[DFT-PBEsol] Ir2HgGa (P4/mmm) (remark: doubtful): reflectance at 589 nm = 48.83 %, extinction coefficient at 589 nm = 2.723, refractive index at 193 nm = 2.412
[G0W0+BSE] Sn2TiPbO6 (P4mm): binding energy of the lowest direct exciton = 0.332 eV, refractive index at 589 nm with excitons = 2.565
[HISS] Au8Ag (I4/mmm), uniaxial [110] strain of +1%: calculated band gap = 0.00 eV
[PBEsol+SOC] NbFe4Rh (F-43m), AFM ↑↑↓↓: density of states within about 0.2 eV of the Fermi level = 1.846 states/eV per atom, largest spin moment on one atom = 1.280 μB, largest orbital moment on one atom, in size = 0.041 μB, energy relative to the parallel start = 133.8 meV per Fe atom
[DFT (r2SCAN)] Ta2WB6 (R-3m): lattice constant a = 5.300 Å, lattice constant c = 10.04 Å, density = 12.45 g/cm³, mean distance to the nearest neighbour = 1.957 Å, shortest distance from W to its first shell of neighbours = 2.428 Å, longest distance from W to its first shell of neighbours = 2.428 Å
[optPBE-vdW] Pd12NiSn3 (P4/mmm) (remark: doubtful: the average over energy may be far from the value at the Fermi level itself, and can even change the other way): density of states within about 0.4 eV of the Fermi level = 0.838 states/eV per atom
[DFT (LDA)] HfNi2Ru4Zn (Amm2), -2.25% biaxial strain in the (001) plane: density of states within about 0.2 eV of the Fermi level = 0.906 states/eV per atom
[TM] CrVAl (I4mm): density of states within about 0.2 eV of the Fermi level = 0.654 states/eV per atom, mean Fermi velocity = 2.747 10⁵ m/s
[PET-OMat-S (machine-learned potential)] PbGe3 (P-4m2), (110) biaxial strain, ε = -1%: volume = 28.2 Å³ per atom
[SevenNet-l3i5 (machine-learned potential)] D022 TaPd3 (I4/mmm): volume = 15.6 Å³ per atom; vs observed: volume 15.01 Å³/atom (diffraction)
[hybrid DFT (HSE06)] Rh2CoBi (I4/mmm), spins 120° spiral: magnetic moment = 0.00 μB per atom
[hybrid DFT (HSE06)] Ba4SbTe2Br (I4/mmm): formation energy = -1.90 eV per atom
[DFT (LDA)] chalcopyrite-type CuPN2, (001) biaxial strain, ε = +2.4%: onset of strong absorption (10 per μm) = 3.131 eV, reflectance at 589 nm = 22.63 %, refractive index at 589 nm = 2.814, extinction coefficient at 589 nm = 0.015, refractive index at 193 nm = 2.267, extinction coefficient at 193 nm = 0.857
[PET-OMAD-S (machine-learned potential)] Pb2SnS2Te (P-3m1) (remark: without LO-TO splitting): highest zone-center phonon = 197 cm⁻¹
[hybrid DFT (HSE06)] β-magnesium orthosilicate, (001) biaxial strain, ε = +2.4%: calculated band gap = 6.37 eV; vs observed: unstrained Mg2SiO4 (forsterite, Pnma): band gap 8.7 eV (300 K, normal-incidence specular reflectance)
[DFT (r2SCAN)] PdGeS (Pca21), +1.5% equibiaxial strain in (010), other strain components zero: onset of strong absorption (10 per μm) = 0.953 eV, reflectance at 589 nm = 54.52 %, refractive index at 589 nm = 4.773, extinction coefficient at 589 nm = 2.941, refractive index at 193 nm = 1.399, extinction coefficient at 193 nm = 1.699
[DFT (LDA)] Ge2Si3C2 (R3m), at 1.5 GPa: density of states within about 0.4 eV of the Fermi level = 0.150 states/eV per atom
[r2SCAN+rVV10] HfSn2S5Se (Cm): volume = 23.5 Å³ per atom
[DFT-PBEsol] Fe5Pt4Pd (Pmmm), at 4 GPa: longest distance from Fe to its first shell of neighbours = 2.683 Å, change in volume = -1.669 %
[DFT-PBEsol] Na2PbHfSe4 (P2/m): transverse speed of sound in a polycrystal = 1.962 km/s, elastic Debye temperature = 222.0 K
[EAM (force field)] PtCo2PdNi4 (P-4m2): lowest optical phonon at the zone centre (negative if imaginary) = 101.5 cm⁻¹
[DFT (r2SCAN)] LaEu2Al6Ge6 (P-31m) (remark: doubtful: it includes the strain energy of another functional's geometry): formation energy = -0.53 eV per atom
[PBEsol+DMFT] Pd3Sb (Pm-3m): largest lasting moment of a d shell in the paramagnet = 0.030 μB, largest instantaneous moment of a d shell = 0.681 μB, mass enhancement of the quasiparticles = 1.044
[DFT (r2SCAN)] Pb4SnS3Se2 (I4/mmm), (110) biaxial strain, ε = +3.6%: calculated band gap = 0.54 eV